First-principles data

Crystal; Space group; Method; Result; measured
Bi2GaCsSb2; Pnma; r2SCAN+rVV10; "shear modulus μ 16 GPa; Young modulus 40 GPa"; -
BeCN2; Pna21; hybrid DFT (HSE06); "calculated direct gap Eg^dir 7.18 eV; D_calc 3.36 g cm⁻³"; -
Cd2MgAs2; I4_1/acd; DFT (r2SCAN); "shear modulus μ 23 GPa; Young modulus 61 GPa"; -
WMoS4; Pmmn; HSE06+D3; "calculated direct gap Eg^dir 1.98 eV; D_calc 6.76 g cm⁻³; energy above the convex hull of competing phases -2 meV per atom"; WMoS4 (alloy, P63/mmc): smallest direct gap 1.85 eV (photoluminescence)